Computed values

[r²SCAN+D4] Hg3TaOF5 [P1, No. 1]: heat of formation = -2.30 eV/atom
[r²SCAN+rVV10] GaSe [P2/m, No. 10]: heat of formation = -0.59 eV/atom; vs experiment: GaSe (phase not stated): formation enthalpy -146.4 kJ/mol (298 K)
[r²SCAN] KSrPd3Au [R3m, No. 160]: r2SCAN square-wire resistivity ρ (w = 8 nm, T = 300 K) = 49.4 μΩ cm
[HSE06] TeO2 [P2_1/c, No. 14]: calculated E_g (direct) = 3.49 eV; vs experiment: TeO2 (alpha-TeO2 (paratellurite), P41212): smallest direct gap 3.79 eV (powder, diffuse reflectance spectroscopy)
[r²SCAN] PbGa2S4 [I4, No. 79]: ion-clamped dielectric constant = 6.92
[r²SCAN] Sm3Ga5HfO14 [P3, No. 143]: cell volume per atom = 12.7 Å3/atom
[r²SCAN+rVV10] brannerite-type ZnV2O6 [C2/m, No. 12]: theoretical density = 4.51 g/cc, energy relative to competing phases = -16 meV/atom, cohesive energy E_c = 5.55 eV/atom; vs experiment: ZnV2O6 (C2): density 4350 kg/m³
[HSE06] Na3Sc(BO3)2 [P-1]: calculated E_g (direct) = 5.49 eV
[r²SCAN+rVV10] BaRh2Sb2 [I4/mmm, No. 139]: theoretical density = 7.95 g/cc, cohesive energy E_c = 4.66 eV/atom, density of states at the Fermi energy = 0.68 per eV per atom
[r²SCAN+rVV10] K2S2 [Immm]: theoretical density = 1.85 g/cc, energy relative to competing phases = 25 meV/atom, cohesive energy E_c = 3.09 eV/atom; vs experiment: K2S2 (P-62m): density 1.973 g/cm³
[r²SCAN] YbNiC2 [Amm2, No. 38] (remark: the magnetic order is undecided): magnetic moment = 0.09 μB per atom
[HSE06] Li2TiWO6 [R3, No. 146]: calculated electronic band gap = 5.22 eV
[r²SCAN+rVV10] LaSeBr [P21/c]: cell volume per atom = 32.0 Å3/atom
[r²SCAN+rVV10] InI2Cl [Cmcm, No. 63]: theoretical density = 3.83 g/cc, energy relative to competing phases = 121 meV/atom, cohesive energy E_c = 2.49 eV/atom
[r²SCAN] InO(OH) [Cmc2_1, No. 36]: hot-electron cooling rate −dE/dt from polar LO-phonon emission = 11.188 eV/ps, inverse polar-phonon emission rate of hot electrons = 5.4 fs, m_e* (hot electrons) = 0.323 m0, inverse effective permittivity 1/ε(∞) − 1/ε(0) for cooling by polar phonon emission = 0.1677
[r²SCAN] Os2HfAl [Fm-3m, No. 225]: room-temperature resistivity = 18.7 μΩ cm
[r²SCAN] BaPd4Ge12 [Im-3]: heat of formation = -0.22 eV/atom
[r²SCAN] SrIrSn2 [Cmcm]: r2SCAN square-wire resistivity ρ (w = 8 nm, T = 300 K) = 32.5 μΩ cm
[PBE] ThB2C [Pmma, No. 51]: minimum plasma frequency over all directions = 3.31 eV, ħω_p (largest principal component) = 4.09 eV, root-mean-square band velocity at E_F = 5.44 10⁵ m/s, ρλ product = 21.7 10⁻¹⁶ Ω m², resistivity–mean free path product along the most favorable axis = 16.8 10⁻¹⁶ Ω m², ρλ along the worst axis = 26.9 10⁻¹⁶ Ω m²
[r²SCAN+rVV10, from the Fermi surface] Pd3H4 [R-3m, No. 166]: ⟨ω_p⟩ = 6.64 eV
[r²SCAN] Ga4GeSiS2 [I-4, No. 82] (remark: without LO-TO splitting): ω_max(Γ) = 398 cm-1
[HSE06] AgPd2S3 [P-3m1]: calculated electronic band gap = 0.54 eV
[PBEsol] CsHg2 [Imma, No. 74]: magnetic moment = 0.00 μB per atom
[a calculation of effective masses (r²SCAN on HSE06's structure, without spin-orbit coupling)] monoclinic Ga2Se3: avg. m_h* = 0.78 m0, m*_DOS,e = 0.19 m0, minimum directional electron effective mass = 0.17 m0, electron effective mass in the heaviest direction = 0.23 m0, energy of the next band above the CBM at the same k-point, relative to the CBM = 0.63 eV, hole DOS mass = 1.45 m0